Computed values

r2SCAN+D3(BJ) predicts that ordered ZnS0.25Te0.75 [P-43m, no. 215] has an atomic volume of 25.5 A^3/atom.
rev-vdW-DF2 predicts that TaW2S6 [Cm] (-0.8% uniaxial strain along [010]) has an atomic volume of 18.1 A^3/atom.
LDA predicts that Ta2WGe2 [P4/mbm] (-1.5% biaxial strain in the (001) plane) has an atomic volume of 15.3 A^3/atom.
r2SCAN gives UPSe [P4/nmm, no. 129] an atomic volume of 21.8 A^3/atom. Experimentally, UPSe (P4/nmm) has a volume of 21.30 Å³/atom (diffraction).
SCAN+rVV10 predicts that VHg [R-3m, no. 166] (remark: not the ground state; doubtful: it relaxed to a cell whose proportions differ from the given one's by over 8%) has an atomic volume of 18.5 A^3/atom.
PBEsol predicts that ScPdSn [P-62m, no. 189] (-2% uniaxial strain along [0001]) has an atomic volume of 18.8 A^3/atom.
PBEsol gives PtPd3Ni4 [I4/mmm, no. 139] (-1.5% biaxial strain in the (001) plane) an atomic volume of 12.5 A^3/atom.
rev-vdW-DF2 predicts that HfVPb3S10 [P3m1] has an atomic volume of 22.5 A^3/atom.